First-principles data

EAM (force field) run on CoAg (Cmmm) (remark: without LO-TO splitting) finished: highest optical phonon frequency at Γ = 248 cm-1
DFT (PBE) run on LiMnS2 (R-3m), -2.25% biaxial strain in the (10-10) plane, other dimensions held (remark: not the ground state) finished: magnetic moment = 0.98 μB per atom
PET-MAD-S 1.6 (machine-learned potential) run on O₄SiSn (Pmn2₁, orthorhombic), -0.75% (100) biaxial strain finished: V/N = 9.8 Å³/atom
DFT (PBE) run on Cs₂Ge₃O₉Ti (P6₃/m, hexagonal) finished: cell parameter a = 7.318 angstrom, c-axis lattice parameter = 10.55 angstrom, calculated density = 4.586 g/cc, avg. NN distance rNN = 1.959 angstrom, minimum distance from O to its nearest neighbors = 1.743 angstrom, maximum first-shell O–neighbour separation r_max = 1.822 angstrom; vs measured: a = 7.191, c = 10.36 Å (diffraction)
revTPSS run on Na3BN2 (P21/c), +1.6% biaxial strain in the (100) plane finished: directionally averaged hole effective mass (harmonic mean) = 3.676 m_0
PET-OMAD-S (machine-learned potential) run on chalcopyrite ZnSnAs2 (I-42d) finished: shear modulus (VRH average) = 29.08 GPa, Young's modulus E in the Hill approximation = 74.78 GPa, elastic tensor component C11 = 82.15 GPa, elastic tensor component C12 = 45.30 GPa, elastic tensor component C13 = 45.85 GPa, elastic tensor component C33 = 85.36 GPa; vs measured: Young's modulus 98 GPa
DFT (r2SCAN) run on KO₈Re₂V (P-3m1, trigonal) finished: largest on-site spin moment = 2.310 μB
DFT (PBEsol) run on Al₆GaN₇ (R3m, rhombohedral), +3% (0001) biaxial strain finished: calculated bandgap = 2.90 eV
DFT (r2SCAN) run on HgNa₃ (Fm-3m, cubic) (remark: without LO-TO splitting) finished: highest optical phonon frequency at Γ = 152 cm-1
SevenNet-l3i5 (machine-learned potential) run on Al₂CdO₆Si (P-6m2, hexagonal) (remark: doubtful: it relaxed to a cell whose proportions differ from the given one's by over 8%) finished: E_f = -1.92 eV atom⁻¹
SevenNet-0 (machine-learned potential) run on Hf3VC4 (Pm-3m) finished: V/N = 11.8 Å³/atom
PBE+D3(BJ) run on ZrTiCl8 (P2), +1.5% biaxial strain in the (001) plane (remark: doubtful) finished: CBM effective mass = 5.91 m_0
DFT (r2SCAN) run on HfSnS4, sheet finished: electron affinity = 6.27 eV
DFT (PBE) run on MgO₅Zr₂ (Cmcm, orthorhombic) finished: E_f = -3.23 eV atom⁻¹
DFT-LDA run on AlAs₂Ga₂P (P3m1, trigonal), -0.75% (11-20) biaxial strain (remark: doubtful) finished: CBM effective mass = 0.07 m_0
DFT (PBEsol) run on Ag₃Ca₂Ga₃ (Pm, monoclinic), -3% (010) biaxial strain finished: electronic DOS in a window of about ±0.2 eV centered on the Fermi energy = 0.469 states/eV per atom